DFT results

C11b Cr2Al [I4/mmm], Au substituting for Cr, 1 in 18
functional: r²SCAN+rVV10
density of states within about 0.4 eV of the Fermi energy: 0.658 states/eV per atom

ordered GaAlTe₂.₅Se₀.₅ [P1]
functional: DFT-HSE06
enthalpy of mixing ΔH_mix from the Cc end members GaAlTe₃ and GaAlSe₃: 4.665 meV atom⁻¹

AgCuScY(110) surface [F4̄3m], 4.8 Å film
functional: SevenNet-l3i5 (machine-learned potential)
E_surf: 0.74 J m-2

m-LaNbO₄
functional: GW (G0W0@HSE06)
remark: doubtful: this method may have relaxed the cell to another structure than the given one
theoretical widest DOS gap near the Fermi level EF: 6.346 eV
theoretical gap between the highest occupied and lowest unoccupied levels: 6.346 eV
measured: optical gap 4.35 eV (from a fit that allows for excitons, at an unstated temperature, by diffuse reflectance, on a powder)

As₂Cu₄Y(100) surface [P4₂/mnm], 3.7 Å film
functional: DFT-PBEsol
work function φ: 4.33 eV

C40 Si₂V(112̄0) surface, 7.6 Å film
functional: DFT-PBEsol
density of states within about 0.2 eV of the Fermi energy: 0.724 states/eV per atom

GeSi₂ [P2₁/m]
functional: DFT-HSE06
minimum interatomic distance excluding H atoms: 2.353 Å

Lu₂O₇Si₂ [P4₁2₁2], neutral oxygen vacancy (VO) (site 4 of 4), 44-atom cell
functional: rev-vdW-DF2
theoretical widest DOS gap near the Fermi level EF: 3.119 eV
theoretical gap between the highest occupied and lowest unoccupied levels: 3.119 eV
measured: undoped Lu2O7Si2 (C2/m): optical gap 7.15 eV (10 K, exciton peak in synchrotron VUV luminescence excitation)

In₂Pd(100) surface [I4/mcm], 6.5 Å film
functional: r²SCAN+D3(BJ)
remark: doubtful
density of states within about 0.2 eV of the Fermi energy: 0.437 states/eV per atom

perovskite H₃LiNi, fluorine on the hydrogen site (FH), 1 in 24
functional: DFT-PBEsol
⟨d⟩ from the doped site to its 2 NNs: 1.888 Å
lattice volume change on a per-atom basis: 3.548 %

Ba₂Bi₄CaPd₃ [P4̄m2]
functional: DFT-r2SCAN
length of lattice vector a: 4.865 Å
c: 12.14 Å

ordered Hg₀.₆Zn₀.₄Se [Cm], cadmium on the mercury site (CdHg) (site 2 of 3), 1 in 9
functional: DFT-PBEsol
substitution energy E_sub: -0.70 eV